rSCAN run on Mg3HfTi2N6 (magnesium hafnium titanium nitride) in C2/m, sulfur substituting for nitrogen (S_N) (site 2 of 2), substitution level 1/18 finished: theoretical widest gap near the Fermi level = 1.062 eV, theoretical gap between filled and empty levels = 0.000 eV
mBEEF run on NaMnBi in P4/nmm finished: theoretical widest gap near the Fermi level = 0.594 eV, theoretical gap between filled and empty levels = 0.594 eV
HSE12 run on silicon ditelluride, neutral tellurium vacancy (V_Te) (site 2 of 2) in a sheet, calculated in a cell of 24 atoms finished: theoretical widest gap near the Fermi level = 2.490 eV, theoretical gap between filled and empty levels = 2.490 eV
Hartree-Fock run on zinc blende magnesium selenide, chromium substituting for magnesium (Cr_Mg), 6.25% Cr doping (remark: doubtful: differences from other cells or methods may come from unequal k-meshes, smearings or other settings) finished: theoretical widest gap near the Fermi level = 8.054 eV, theoretical gap between filled and empty levels = 8.054 eV; vs experiment: undoped MgSe (zinc blende, F-43m): band gap 4.05 eV (300 K)
HSE06 run on Na2SnBr4 (sodium tin bromide) in Cmmm finished: theoretical widest gap near the Fermi level = 3.375 eV, theoretical gap between filled and empty levels = 3.375 eV
HSE06 run on LiAlP2S6, Te substituting for P in a sheet, 1 in 8 (remark: doubtful) finished: theoretical widest gap near the Fermi level = 1.267 eV
PBEsol+D3(BJ) run on Ga4Al3N7 (gallium aluminum nitride) in Cm, neutral antisite aluminum on the gallium sublattice (Al_Ga) (site 4 of 4), calculated in a cell of 28 atoms finished: theoretical widest gap near the Fermi level = 2.742 eV, theoretical gap between filled and empty levels = 2.742 eV
r2SCAN+rVV10 run on CsNiBr3 in P63/mmc, neutral H interstitial, 30-atom cell finished: theoretical widest gap near the Fermi level = 1.710 eV, theoretical gap between filled and empty levels = 1.710 eV
HSE06 run on cotunnite (lead chloride) in Pnma, gallium substituting for lead (Ga_Pb), substitution level 1/8 finished: theoretical widest gap near the Fermi level = 1.792 eV, theoretical gap between filled and empty levels = 1.719 eV, net spin moment of the cell = 1 μB, largest spin moment on one atom = 0.432 μB; vs experiment: PbCl2 (Pnma): band gap 4.86 eV (probably a direct gap, at an unstated temperature, from optical spectra, on microcrystals embedded in NaCl)
HSE06 run on RbAg2PS2Se2 in C2 finished: theoretical widest gap near the Fermi level = 1.884 eV, theoretical gap between filled and empty levels = 1.884 eV
DSH run on BaAg2SiSTe3 in P1, neutral S-on-Te antisite (site 2 of 3), 32-atom cell finished: theoretical widest gap near the Fermi level = 1.585 eV, theoretical gap between filled and empty levels = 1.585 eV
HSE06 run on Ga8P3As5 in R3m, neutral phosphorus vacancy (V_P) (site 2 of 3), calculated in a cell of 48 atoms finished: theoretical widest gap near the Fermi level = 0.339 eV, theoretical gap between filled and empty levels = 0.000 eV
r2SCAN+rVV10 run on lutetium orthovanadate in C2/c, gold substituting for vanadium (Au_V), substitution level 1/4 finished: theoretical widest gap near the Fermi level = 1.426 eV, theoretical gap between filled and empty levels = 1.426 eV; vs experiment: undoped LuVO4 (I41/amd): band gap 3.8 eV (single crystal)
r2SCAN run on Ca2PtO4 in Pbam finished: theoretical widest gap near the Fermi level = 1.410 eV, theoretical gap between filled and empty levels = 1.410 eV
LDA run on MgCd2ZnO4 in Cm finished: theoretical widest gap near the Fermi level = 0.452 eV, theoretical gap between filled and empty levels = 0.452 eV
HSE06 run on LiB6C in Amm2 finished: theoretical widest gap near the Fermi level = 2.083 eV, theoretical gap between filled and empty levels = 2.083 eV